DFT results

With PBE, we obtain for CaMgSi (space group Pnma) a unit-cell parameter a of 7.470 Å, a lattice parameter b of 4.430 Å and a c-axis lattice parameter of 8.316 Å. Experimentally, it has a = 7.476, b = 4.426, c = 8.301 Å (powder XRD, on the paper's own axes).
With rVV10, we obtain for Nb3Br8 (space group R-3m) a unit-cell parameter a of 7.177 Å and a c-axis lattice parameter of 38.984 Å. As measured, it has a = 7.08, c = 38.975 Å (diffraction).
Calculations on argyrodite-type Ag<sub>8</sub>SiS<sub>6</sub> (space group Pna2<sub>1</sub>) with SCAN (remark: it relaxed far from the starting structure) yield a unit-cell parameter a of 15.035 Å, a lattice parameter b of 7.458 Å and a c-axis lattice parameter of 10.522 Å. In the lab, Ag8SiS6 (Pna21) shows a = 15.024, b = 7.428, c = 10.533 Å (diffraction, on the paper's own axes).
Calculations on alpha-lithium orthoborate with r²SCAN+rVV10 yield a unit-cell parameter a of 3.220 Å, a lattice parameter b of 9.125 Å, a c-axis lattice parameter of 8.248 Å and a β of 100.81 °.
With r2SCAN, we obtain for monoclinic GeP (space group C2/m) a unit-cell parameter a of 16.360 Å, a lattice parameter b of 3.635 Å, a c-axis lattice parameter of 9.626 Å and a β of 106.66 °. Experiment gives it a = 15.195, b = 3.634, c = 9.194 Å (single crystal, single-crystal X-ray diffraction, on the paper's own axes).
With BLYP, we obtain for FePS3 (space group C2/m) (remark: it relaxed far from the starting structure) a unit-cell parameter a of 6.036 Å, a lattice parameter b of 10.595 Å, a c-axis lattice parameter of 11.602 Å and a β of 101.15 °. In the lab, it shows a = 5.943, b = 10.299, c = 6.716 Å (ambient monoclinic (HP 0), 300 K, synchrotron powder XRD, on the paper's own axes).
Calculations on tetragonal bismuth oxychloride with rVV10 yield a unit-cell parameter a of 3.958 Å and a c-axis lattice parameter of 7.402 Å. When it is measured, a = 3.883, c = 7.347 Å (tetragonal).
Calculations on cerium hexaboride (space group Pm-3m) with r²SCAN+D3 yield a unit-cell parameter a of 4.112 Å. In experiments on it, a = 4.138 Å (cubic).
Calculations on BiMn2O5 (space group Pbam) with rev-vdW-DF2 yield a unit-cell parameter a of 7.491 Å, a lattice parameter b of 8.595 Å and a c-axis lattice parameter of 5.732 Å. Experimentally, it has a = 7.54, b = 8.534, c = 5.766 Å (diffraction, on the paper's own axes).
Calculations on chalcopyrite copper gallium diselenide with BEEF-vdW yield a unit-cell parameter a of 5.733 Å and a c-axis lattice parameter of 11.342 Å. Measurements on it find a = 5.6 Å (experimental value quoted from Hahn et al.).
With rev-vdW-DF2, we obtain for disodium octaborate (space group P2<sub>1</sub>/c) a unit-cell parameter a of 8.371 Å, a lattice parameter b of 17.806 Å, a c-axis lattice parameter of 6.516 Å and a β of 97.70 °.
Calculations on H-phase Ti<sub>2</sub>AlN with RPBE yield a unit-cell parameter a of 3.013 Å and a c-axis lattice parameter of 13.737 Å. In experiments on Ti2AlN (P63/mmc), a = 2.989, c = 13.614 Å (H phase, 298 K).
Calculations on lithium triniobate (space group P2<sub>1</sub>/c) with PBE+D3 yield a unit-cell parameter a of 7.497 Å, a lattice parameter b of 5.024 Å, a c-axis lattice parameter of 15.317 Å and a β of 107.23 °. Experiment gives it a = 7.456 Å (powder X-ray diffraction, on the paper's own axes).
With r2SCAN, we obtain for rock salt titanium carbide (space group Fm-3m) a unit-cell parameter a of 4.328 Å. In experiments on it, a = 4.327 Å (NaCl type, 298 K).
Calculations on YbTe (space group Fm-3m) with vdW-DF3-opt2 yield a unit-cell parameter a of 6.216 Å. In the lab, it shows a = 6.36 Å.
With HSEsol, we obtain for Ag2 Ba1 S4 Sn1 (space group I222) a unit-cell parameter a of 6.787 Å, a lattice parameter b of 7.114 Å and a c-axis lattice parameter of 8.088 Å. When it is measured, a = 6.885, b = 7.122, c = 8.136 Å (single crystal, single-crystal X-ray diffraction, on the paper's own axes).